r²SCAN+rVV10 with independent particles and HSE06's gap, where absorption reaches 1 per μm run on K2S (space group No. 62) finished: photon energy at which absorption reaches 1 per μm = 3.54 eV
r²SCAN run on CsPbF3 (space group R3c) finished: largest coupling of a shear thickness vibration = 29.3 %
r²SCAN run on NaBF4 (space group No. 121) finished: static dielectric constant = 4.3
r²SCAN+rVV10 run on Sr2MgO2Cl2 (space group I4/mmm) finished: density-of-states mass of the electrons = 0.52 mₑ, electron mass in the lightest direction = 0.45 mₑ, electron mass in the heaviest direction = 0.71 mₑ, electrons' distance to the next band at their edge = 0.75 eV, density-of-states mass of the holes = 3.50 mₑ, hole mass in the lightest direction = 1.21 mₑ
r²SCAN+rVV10 run on LuTlTe2 (space group No. 166) finished: density = 7.99 g/cm³, energy above competing phases = -50 meV/atom, cohesive energy = 4.14 eV/atom; vs measured: density 7.73 g/cm³ (α-NaFeO2 type, X-ray density)
the Bethe-Salpeter equation (on r²SCAN's bands) run on V3Cd4KO12 (space group No. 15), gap: G0W0 finished: binding energy of the lowest singlet exciton by the Bethe-Salpeter equation = 1.153 eV, height of the first bright exciton above the lowest singlet = 438 meV, separation of the lowest singlet from the first that isn't dark = 7 meV, total oscillator strength of the first bright exciton = 0.13 per nm³, best-polarised oscillator strength of the first bright exciton = 0.4 per nm³, height of the lowest singlet exciton above the lowest triplet = 121.9 meV
r²SCAN+rVV10 run on hexagonal PbPt finished: highest plasma frequency of any direction = 7.59 eV, difference between the highest and the lowest plasma frequency = 2.14 eV
GGA-PBEsol run on AlPt4MgSi (space group No. 123) finished: magnetic moment = 0.00 μB per atom
PET-OMat, anharmonic (SCPH), at 300 K (on a structure that the potential relaxed and DFT didn't) run on BaLiI3 (space group No. 63), temperature: 300 finished: volume at 300 K by SCPH in a learned potential = 39.34 Å³ per atom
HSE run on RaF2 (space group Fm-3m) finished: calculated least direct gap = 8.08 eV
r²SCAN+rVV10 run on CdCl2-type NiI2 (space group R-3m) finished: volume = 29.2 Å³ per atom
HSE run on TlAgTe (space group F-43m) finished: calculated band gap = 0.86 eV
r²SCAN run on TiHgK2O4 (space group No. 38) finished: calculated band gap = 1.55 eV
r²SCAN+rVV10 run on La6Ge3I5 (space group No. 12) finished: volume = 36.2 Å³ per atom; vs measured: volume 35.78 Å³/atom (diffraction)
r²SCAN+rVV10 run on RhI2Cl (space group No. 12) finished: volume = 29.6 Å³ per atom
r²SCAN run on Cu4NaS4 (space group No. 164) finished: density = 4.45 g/cm³, energy above competing phases = 9 meV/atom, states at Fermi level = 0.25 per eV per atom
PBEsol, with the gap widened to HSE06's run on Cd2SiO4 (space group I-42m), carriers: electrons finished: electronic permittivity with the gap widened to HSE06's = 3.0, static permittivity with the gap widened to HSE06's = 7.3
r²SCAN+rVV10 run on RbF2 (space group No. 12) finished: density = 3.82 g/cm³, energy above competing phases = 60 meV/atom, cohesive energy = 2.89 eV/atom
LDA run on Ni3Pd3Si2P (space group P-62m) finished: formation energy = -0.69 eV per atom
r²SCAN+rVV10, averaged at 300 K run on rhombohedral Sn2K2O3 finished: mean hole mass = 0.23 mₑ
r²SCAN run on SnZr3O8 (space group No. 3) finished: largest coupling of a longitudinal thickness vibration = 1.1 %, largest longitudinal piezoelectric strain coefficient = 9.5 pC/N, largest longitudinal piezoelectric stress coefficient = 0.75 C/m², largest transverse coefficient e31,f of a clamped film = 1.10 C/m², largest longitudinal piezoelectric voltage coefficient = 44.0 mV m/N, largest harvesting figure e31,f²/ε = 5.5 GPa
evGW0 run on LiAs (space group No. 14) finished: calculated band gap = 1.27 eV
GGA-PBE run on ZrCl3 (space group No. 193) finished: volume = 34.2 Å³ per atom; vs measured: ZrCl3 (C2/m): volume 40.84 Å³/atom (diffraction)
HSE run on CsSn2I5 (space group I4/mcm) finished: calculated least direct gap = 2.35 eV